compound; method; volume [A^3/atom]; expt.
fluorite-type lead fluoride; LDA; 16.4; volume = 17.46 Å³/atom (diffraction)